GGA-PBEsol gives Hf2CN (R-3m) a D(E) averaged from about 0.4 eV below to about 0.4 eV above EF of 0.218 states/eV per atom.
r2SCAN meta-GGA gives Sc2In2AlN5(100) surface (C2/m) (4.6 Å film) a ⟨dNN⟩ of 2.081 angstrom, a film thickness measured between the outermost atomic centers of 3.578 angstrom and a shortest interatomic contact of 1.893 angstrom.
DFT-LDA gives Bi_W in WVS2Se2 (P3m1) (1 in 4) a D(E) averaged from about 0.4 eV below to about 0.4 eV above EF of 0.563 states/eV per atom, a spin polarization near EF of -9.96 %, a net spin magnetisation per cell of 1.909 μ_B and a highest spin magnetic moment among all atomic sites of 0.493 μ_B.
PBE0@PBE predicts that a (010)-oriented film of Ga2Se3 (gallium(III) selenide) (about 12 Å thick) has an electron affinity χ of 3.58 eV.
DFT-LDA gives a sheet of CdTiCl6 (C2) (1 layer) an electron affinity χ of 6.05 eV.
MACE-MPA-0 (machine-learned potential) gives the (10-10) surface of CsCaBr3 (P63/mmc) (20.0 Å film) a surface energy of 0.08 J m-2.
GGA-PBEsol predicts that Hf3C2N (I4/mmm) has a softest optical mode frequency at q = 0 (negative if unstable) of 136.7 cm⁻¹.
PBE+D3(BJ) gives Bi_Te (6-fold site) in Sb2SeTe2 (C2/m) (1 in 12) a cell length a of 7.185 angstrom, a b-axis lattice constant of 4.215 angstrom, a unit cell dimension c of 19.60 angstrom, an average nearest-neighbor distance at the 6-coordinate dopant site of 3.116 angstrom and a change in cell volume per atom of -0.600 %.
DFT-LDA gives Na2Li2Ta3NbO12 (R3) (remark: doubtful: it includes the strain energy of another functional's geometry) a formation energy per atom of -3.05 eV atom⁻¹.
GGA-PBEsol gives GeSiO4(001) surface (P21) (14.1 Å film) an electron affinity χ of 5.21 eV.
GGA-PBEsol predicts that a (100)-oriented film of NbAl3 (niobium trialuminide) (about 8 Å thick, with Ni for the outermost Al) has a ⟨dNN⟩ of 2.475 angstrom, a thickness d from the bottommost to the topmost atom of 5.500 angstrom and a nearest-neighbor distance between a substituted site and the rest of the film of 2.435 angstrom.
GGA-PBE gives the (100) surface of ZrO2 (P42/nmc) (5.4 Å film) an E_vac − E_VBM of 4.83 eV.
In the lab, CdGa2S4 (I-4) shows an electron mass of 0.21 m_e (single crystal, along c, 10 K, analysis of measured exciton spectra). GGA-PBE predicts that CdGa2S4 (C2) has a me* of 0.22 m_e.
r2SCAN meta-GGA predicts that neutral V_O (4-fold site) in SnSiO4 (Cmmm) (24-atom cell) (remark: doubtful: a label or description may not fit the structure that was computed) has an average outward displacement of the defect's nearest neighbors of -0.208 angstrom and a max. displacement of host atoms of 0.815 angstrom.
GGA-PBE predicts that a (11-20)-oriented surface of CuInS2 (copper indium sulfide) (P63/mmc) (5.9 Å film) has a ⟨dNN⟩ of 2.273 angstrom, a film thickness measured between the outermost atomic centers of 4.075 angstrom and a shortest interatomic contact of 2.179 angstrom.
GGA-PBEsol predicts that LaRu2P2(101) surface (I4/mmm) (11.3 Å film) has a D(E) averaged from about 0.2 eV below to about 0.2 eV above EF of 0.718 states/eV per atom.
WC predicts that neutral Sn_Zn (site 2 of 2) in Zn2SnGeO6 (R3) (40-atom cell) has a calculated maximum gap around the Fermi energy of 1.056 eV and a calculated E_LUMO − E_HOMO of 0.374 eV.
GGA-PBE predicts that the (110) surface of In3AsP2 (P4mm) (8.5 Å film) has a DOS(EF) of 0.382 states/eV per atom.
r2SCAN meta-GGA gives neutral V_Ta (site 1 of 2) in Ta3WN4 (P-6m2) (32-atom cell, from the pure elements) an E_f of 1.57 eV.
GGA-PBEsol predicts that L10 PtFe(110) surface (3.8 Å film) has a magnetization M of 1.77 Bohr magnetons per atom.
r2SCAN meta-GGA predicts that a neutral Sb interstitial in GaAl3Sb2As2 (Amm2) (32-atom cell) (remark: doubtful) has a net spin magnetisation per cell of 0.004 μ_B and a highest spin magnetic moment among all atomic sites of 0.002 μ_B.
GGA-PBEsol gives neutral Ir_Cu in Mo3IrCuAl3 (P3m1) (32-atom cell) a D(E) averaged from about 0.4 eV below to about 0.4 eV above EF of 0.581 states/eV per atom.
PBE0 predicts that neutral Se_Au in SrAu2Se4 (I41/a) (28-atom cell) (remark: doubtful) has a net spin magnetisation per cell of 0.500 μ_B and a highest spin magnetic moment among all atomic sites of 0.155 μ_B.
PBE+D3(BJ) predicts that neutral V_Se (site 2 of 3) in WMoSSe3 (P3m1) (24-atom cell, from the pure elements) has an E_f of 3.12 eV.